Simulation summary

Compound  Symmetry  Theory  Result  experimental value
AgYS₂  R3̄m  r²SCAN+rVV10  convex hull distance ΔE_hull 79 meV/atom; cohesive energy of the solid 4.91 eV/atom; calculated density 4.09 g cm⁻³  -
MgRhAsO6  P-31c  r2SCAN  energy offset ΔE to the next same-spin valence band 0.35 eV  -
CdHgS₂  P2₁/m  r²SCAN+rVV10 shifted to the HSE06 gap  long-wavelength refractive index 2.63; clamped-ion dielectric permittivity ε(∞) 6.93; real refractive index (589 nm) 2.91; Δn(λ → ∞) 0.355; birefringence Δn at 589 nm 0.621; absorption threshold for vertical transitions at α = 1 μm⁻¹ 1.46 eV  -
delafossite GaAgO₂  R3̄m  r2SCAN  bulk elastic modulus 160 GPa  bulk modulus = 169 GPa (3-layer polytype, powder, synchrotron XRD to 9.7 GPa)
Nb₂Ba₃S₉  P2₁/c  r²SCAN+rVV10  mean Bader basin volume V_Bader of Ba 26.4 Å³; mean Bader basin volume V_Bader of Nb 12.2 Å³; mean Bader basin volume V_Bader of S 27.8 Å³  -
CdBr₂·2H₂O  C2/m  r²SCAN+rVV10  electric field gradient Vzz at H 3.93 ×10²¹ V/m²; EFG asymmetry parameter η at the H site 0.14; absolute value of eQV_zz/h at the hydrogen nucleus 0.272 MHz; highest zero-field quadrupole resonance frequency of the H nuclei 0.213 MHz; electric field gradient Vzz at Br -11.8 ×10²¹ V/m²; EFG asymmetry parameter η at the Br site 0.52  -
ZrBi₂F₁₁  Ibam  r2SCAN  ε″ (interband, 3 eV) 0.27; ε″ (interband, 5 eV) 0.91  -
Sn₂Al₃IrLa₃  P6̄2m  r2SCAN  La 5d projected DOS at the Fermi level (states/eV per La atom) 0.47; La 4f projected DOS at the Fermi level (states/eV per La atom) 0.045; Ir 5d projected DOS at the Fermi level (states/eV per Ir atom) 0.18; Al 3p projected DOS at the Fermi level (states/eV per Al atom) 0.13; Sn 5s projected DOS at the Fermi level (states/eV per Sn atom) 0.006; Sn 5p projected DOS at the Fermi level (states/eV per Sn atom) 0.098  -
Sm3IrO7  Pm  r2SCAN  average Bader charge of Sm 2.21 e; average Bader charge of Ir 2.05 e; average Bader charge of O -1.24 e  -
GaIn₂Co₂  Immm  r2SCAN  400–700 nm absorption cross section per volume of a sphere in water in the small-particle limit 14 μm²/μm³; 700–1350 nm absorption cross section per volume of a sphere in water in the small-particle limit 6.0 μm²/μm³  -
AuSc₃O  P4/mbm  r2SCAN  elastic constant C11 237 GPa; elastic constant C12 65.6 GPa; elastic constant C13 79.0 GPa; elastic constant C33 210 GPa; elastic constant C44 81.2 GPa; elastic constant C66 72.0 GPa  -
KCeBe2H8  R-3m  r2SCAN  mean Bader basin volume V_Bader of K 20.6 Å³; mean Bader basin volume V_Bader of Ce 19.4 Å³; mean Bader basin volume V_Bader of Be 2.1 Å³; mean Bader basin volume V_Bader of H 11.1 Å³  -